Computed values

Calculations on B2 AgSc (2.5 GPa) with PET-MAD-S 1.6 (machine-learned potential) yield a volume of 19.4 Å³/atom. As measured, AgSc (Pm-3m) at ambient pressure has a volume of 19.86 Å³/atom (diffraction). Calculations on V₂W (Fd-3m, no. 227) with MACE-MPA-0 (machine-learned potential) yield a volume of 14.4 Å³/atom. With MS2, we obtain for YRh3Ga (Pm-3m) a volume of 18.3 Å³/atom. Calculations on B1 niobium monocarbide (+3% equibiaxial strain in (001)) with MEAM (force field) yield a volume of 12.3 Å³/atom. Measurements on unstrained NbC (Fm-3m) find a volume of 11.16 Å³/atom (diffraction). Calculations on zinc telluride with PBEsol yield a volume of 27.9 Å³/atom. As measured, ZnTe (F-43m) has a volume of 28.22 Å³/atom (diffraction). Calculations on NaHF2 (R-3m) with SevenNet-l3i5 (machine-learned potential) yield a volume of 12.4 Å³/atom. When it is measured, the volume is 11.98 Å³/atom (diffraction). With PBEsol, we obtain for HfScN2 (P4/mmm) (1 + 1 superlattice) a volume of 11.2 Å³/atom. With RPBE, we obtain for cubic antiperovskite AlLa₃N a volume of 27.3 Å³/atom. With PBEsol, we obtain for Al₃As₂P (P3m1, no. 156) (+2% equibiaxial strain in (10-10)) a volume of 22.7 Å³/atom. With PET-MAD-S 1.6 (machine-learned potential), we obtain for Ba₂ClCuO₂ (R-3m, no. 166) (+1.5% uniaxial strain parallel to [0001]) a volume of 25.3 Å³/atom. When unstrained Ba2ClCuO2 (R-3m) is measured, the volume is 24.99 Å³/atom (diffraction). With PBEsol+SOC, we obtain for AlSb (F-43m) (+1.5% uniaxial strain along [001]) a volume of 29.5 Å³/atom. When unstrained AlSb (F-43m) is measured, the volume is 28.86 Å³/atom (diffraction). With LDA, we obtain for LaPb₂Pd (P4/mmm, no. 123) a volume of 24.4 Å³/atom. Calculations on nickeline (nickel arsenide) (P6₃/mmc, no. 194) (4 GPa) with PBEsol yield a volume of 13.6 Å³/atom. Measurements on NiAs (P63/mmc) at ambient pressure find a volume of 14.07 Å³/atom (diffraction). With r2SCAN, we obtain for GaBAs2 (R3m) (+1.6% biaxial strain in the (0001) plane) a volume of 18.6 Å³/atom. Calculations on CdIn (Fd-3m, no. 227) with optB88-vdW yield a volume of 25.7 Å³/atom. Calculations on cadmium telluride (-0.5% equibiaxial strain in (001)) with PBEsol yield a volume of 34.2 Å³/atom. When unstrained CdTe (F-43m) is measured, the volume is 34.01 Å³/atom (diffraction).